According to r2SCAN meta-GGA, orthorhombic Cs2O [Pnma] has a volume of 31.0 Å³/atom. In experiments on Cs2O (R-3m), the volume is 33.10 Å³/atom (diffraction).